α-NbO2 in I41/a / r2SCAN0 / elastic constant C33 437 GPa / elastic constant C44 100 GPa / elastic constant C66 62.2 GPa; vs experiment: C33 = 388 GPa (single crystal, 293 K), C44 = 94 GPa (295 K, ultrasonic velocities), C66 = 57 GPa (low-temperature phase (distorted rutile), single crystal, low temperature)
bismuthinite (Bi2S3) in Pnma / LAK / volume 28 Å³ per atom; vs experiment: volume = 25.36 Å³/atom (diffraction)
zircon GdVO$_4$ / r2SCAN+D3 / lattice constant a 7.190 Å / lattice constant c 6.329 Å; vs experiment: a = 7.211, c = 6.35 Å (zircon type, X-ray diffraction)
corundum-type Cr$_2$O$_3$ / PBEsol+U, on the crystal relaxed again in that, with a U of 2.8 eV on Cr (remark: the highest of several in any direction) / LO phonon at Γ 710 cm⁻¹
RbTbSe$_2$ in R$\bar{3}$m, no. 166 / vdW-DF2 (remark: 4f levels left out) / calculated band gap 2.0 eV
MoOCl$_2$ in C2/m, no. 12 / r2SCAN0 / volume 21 Å³ per atom
niter (KNO$_3$) / PBEsol / calculated least direct gap 2.99 eV
CuCrO2 in R-3m / AM05, Reuss's bound, as under hydrostatic pressure / bulk modulus 124 GPa; vs experiment: bulk modulus = 156.7 GPa (powder, high-pressure X-ray diffraction)